- TiSe2 (space group R-3m), sheet, 3 layers: r²SCAN+D3(BJ) computed E_gap 0.00 eV; vs experiment: TiSe2 (single layer, (1x1) normal phase, P-3m1): band gap = 0.1 eV (monolayer, film, 300 K, ARPES)
- triclinic copper antimony disulfide (space group P-1), neutral vacant sulfur site (3-fold site), 32-atom supercell, referenced to the pure elements: LDA (remark: doubtful: it includes the strain energy of another functional's geometry) defect formation energy 1.92 eV
- tetragonal CuAgBa₂O₄ (space group P4/mmm): SevenNet-0 (machine-learned potential) elastic constant C44 33.30 GPa, max. Γ phonon freq. (computed cell) 408.9 cm^-1, VRH Poisson's ratio 0.384, polycrystalline P-wave velocity 4.010 km s⁻¹, isotropic aggregate VS 1.742 km s⁻¹, Debye temperature from elastic constants 229.2 K
- tetragonal Pd₈Ir (space group I4/mmm): GGA-PBEsol (remark: without LO-TO splitting) maximum zone-center phonon frequency (no LO-TO splitting) 208 cm^-1
- rhombohedral Au₃NiAs₈ (space group R-3), palladium-on-gold substitution, Pd doping level: 8.33%: r²SCAN+rVV10 DOS near EF (about ±0.4 eV) 0.391 states/eV per atom
- tetragonal NiRh₂Mg (space group I-4m2), neutral antisite magnesium on the nickel sublattice, 32-atom simulation cell: WC DOS near EF (about ±0.4 eV) 1.074 states/eV per atom
- hexagonal GaCuZr (space group P-6m2): MACE-MPA-0 (machine-learned potential) arithmetic mean of the Voigt and Reuss shear moduli 60.36 GPa, Young's modulus (Voigt–Reuss–Hill average) 151.7 GPa, elastic constant C11 222.0 GPa, elastic constant C12 76.27 GPa, elastic constant C13 70.26 GPa, elastic constant C33 112.2 GPa
- GaAlAs2 (space group P-3m1), (11-20) surface, 9.4 Å film: LDA (remark: doubtful: it includes the strain energy of another functional's geometry) surface energy 0.86 J/m²
- NiAs-type NbS (space group P63/mmc), (10-10) surface, 16.9 Å film: LDA (remark: doubtful: it includes the strain energy of another functional's geometry) surface energy 1.23 J/m²
- L10 PtCo (space group P4/mmm), tantalum-on-cobalt substitution, site fraction 1/16: HSE12s DOS near EF (about ±0.4 eV) 0.280 states/eV per atom, spin polarization around the Fermi energy -22.21 %, total magnetic moment per cell 38.58 μB, maximum local spin moment 2.613 μB
- BaZn2B2O6 (space group P-1), Al substituting for Zn, 1 in 6: GGA-PBEsol total magnetic moment per cell 1 μB, maximum local spin moment 0.100 μB
- orthorhombic Pd₅Rh(010) surface (space group Cmmm), 17.4 Å thick layer: optB88-vdW (remark: doubtful: it includes the strain energy of another functional's geometry) surface energy 1.79 J/m²
- orthorhombic Zn₂CdS₃ (space group Imm2): PET-MAD-S 1.6 (machine-learned potential) volume 21.3 Å3/atom
- orthorhombic ReVW₂S₈ (space group Imm2), neutral antisite rhenium on the sulfur sublattice (site 4 of 4), 24-atom simulation cell: r²SCAN computed largest gap near EF 0.485 eV, computed E_LUMO − E_HOMO 0.485 eV
- tetragonal Cu₅NiPt₂ (space group P-4m2), manganese-on-copper substitution (site 3 of 6), Mn doping level: 5%: r²SCAN DOS near EF (about ±0.4 eV) 0.557 states/eV per atom, spin polarization around the Fermi energy -31.56 %, total magnetic moment per cell 8.206 μB, maximum local spin moment 4.052 μB
- monoclinic La₂Te₅ (space group P2₁/m), chlorine-on-tellurium substitution (site 5 of 5), site fraction 1/20: r²SCAN+D3(BJ) a-axis length 4.470 Å, unit-cell parameter b 4.490 Å, unit cell dimension c 22.70 Å, average nearest-neighbor distance at the 6-coordinate dopant site 3.103 Å, ΔV_atom/V_atom 0.943 %
- monoclinic ordered LaP₀.₈Sb₀.₂ (space group C2/m): r²SCAN E_form -1.74 eV atom⁻¹
- monoclinic H₂MgHgO₂F₂ (space group Pm): r²SCAN me* 0.46 mₑ
- orthorhombic tantalum monoboride (space group Cmcm): mBEEF DOS near EF (about ±0.4 eV) 0.205 states/eV per atom
- Hf4ZrCN4 (space group I4mm): r²SCAN a-axis length 3.222 Å, unit cell dimension c 22.86 Å
- monoclinic Co₂Mn₃ (space group C2/c): PET-OMat-S (machine-learned potential) (remark: without LO-TO splitting) maximum zone-center phonon frequency (no LO-TO splitting) 293 cm^-1
- tetragonal Al₃IrLa(100) surface (space group I4mm), 8.6 Å thick layer: BLYP (remark: doubtful) DOS near EF (about ±0.2 eV) 0.635 states/eV per atom
- hexagonal NiCo(11-20) surface (space group P-6m2), 7.3 Å thick layer: GGA-PBEsol average nearest-neighbor distance 2.370 Å, vertical distance between the film's topmost and bottommost nuclei 5.986 Å, minimum interatomic distance 2.355 Å
- trigonal RhIrBaO₆ (space group P312), neutral rhodium self-interstitial, 27-atom supercell, referenced to the pure elements: LDA (remark: doubtful: it includes the strain energy of another functional's geometry) defect formation energy -1.30 eV